Calculated properties

| crystal | space group | system | theory | volume [Å³/atom] | measured |
|---|---|---|---|---|---|
| orthorhombic TbFe2Al10 | Cmcm, orthorhombic | - | GGA-PBE | 15.6 | - |
| TiMoN<sub>2</sub> | P6<sub>3</sub>/mmc | +2% isotropic strain within the (0001) plane | MACE-MPA-0 (machine-learned potential) | 10.1 | - |
| LaPd<sub>5</sub> | P6/mmm | - | MACE-MPA-0 (machine-learned potential) | 19.1 | volume 17.97 Å³/atom (diffraction) |
| MnGa<sub>4</sub> | Im-3m | - | DFT-LDA | 16.4 | - |
| ordered Ga<sub>0.75</sub>Al<sub>0.25</sub>As | P3m1 | +2.4% [0001] uniaxial strain | GGA-PBEsol | 23.4 | - |
| ordered Cd<sub>0.5</sub>Zn<sub>0.5</sub>O | R3m | +2% [0001] uniaxial strain | GGA-PBE | 14.7 | - |
| PbZn2 | P63/mmc | - | optB86b-vdW | 20.2 | - |
| SnSiO4 | P2 | +3% uniaxial strain along [100] | MACE-MPA-0 (machine-learned potential) | 14.9 | - |